Calculated properties

tetragonal BaSr3Ti4O12 [I4mm] / DFT-HSE06 / computed band gap: 3.34 eV [lab value: Ba0.25Sr0.75TiO3 (alloy, Pm-3m): band gap 3.4 eV (film, UV-vis spectrophotometry)]
orthorhombic Hf3C [Immm] / rev-vdW-DF2 / computed band gap: 0.00 eV
tetragonal ordered Mg0.2Hg0.8Se [I-4m2] / r²SCAN+rVV10 / computed band gap: 0.00 eV
tetragonal ordered In0.5Al0.5Sb [I-42d] / DD-RSH-CAM with spin-orbit coupling / computed band gap: 1.20 eV
Ag2PtO3 [Cm] / DFT-HSE06 / computed band gap: 1.83 eV
tetragonal Be2GeO4 [I-42d] / DFT-HSE06 / computed band gap: 6.02 eV
Sc2WC3 [C2/m] / DFT-r2SCAN / computed band gap: 0.00 eV
inverse perovskite LiBaF3 / DFT-HSE06 / computed band gap: 8.73 eV [lab value: band gap 9.8 eV]
trigonal CaTa2O6 [P-31m] / DFT-HSE06 / computed band gap: 5.85 eV [lab value: CaTa2O6 (phase not stated): band gap 4.0 eV]
monoclinic Ir2Pt3P10 [P2_1/c] / DFT-HSE06 / computed band gap: 1.18 eV
BS [R-3m] / DFT-HSE06 / computed band gap: 2.99 eV [lab value: BS (rhombohedral (r-BS), R-3m): optical gap 3.1 eV (powder, absorption onset at 400 nm, p-type, UV-vis absorption)]
trigonal MgZr3N2Cl6 [P3m1] / DFT-HSE06 / computed band gap: 0.00 eV